Calculated properties

crystal	space group	system	lab value	functional	volume [Å³/atom]
Ni-Cu-In compound NiCu₈In₅	Amm2	-	-	DFT (PBEsol)	15
Ru₂Ta₃CN₄	P3m1	-	-	DFT (LDA)	10
NaB6C	Amm2	-	-	hybrid DFT (HSE06)	8
Au-Mg compound Au₃Mg	I4/mmm	+2% uniaxial strain parallel to [001]	unstrained Au3Mg (Cmcm): volume = 16.92 Å³/atom (diffraction)	DFT (r2SCAN)	17
Cu2Sc2SiGeSe8	C2	-	-	DFT (r2SCAN)	26
Hf-Co-Cu-Al compound Hf₂CoCu₃Al₂	P3m1	-	-	hybrid DFT (HSE06)	15
NbAs6O12	R-3	-	-	SevenNet-l3i5 (machine-learned potential)	17
Fe-Ni compound FeNi₅	Cmmm	-	-	PET-OMat-S (machine-learned potential)	11
Co-Ni-Au-Sn compound CoNiAu₂Sn₈	Pmmm	-	-	MACE-MPA-0 (machine-learned potential)	23
Mn2FeGe3	Cmmm	-	-	DFT (PBEsol)	14
CdAt₂	R3̄m	-	-	DFT (LDA)	37
Hf-Co-Cu compound Hf₂Co₂Cu	P4/mbm	-	-	DFT (PBEsol)	15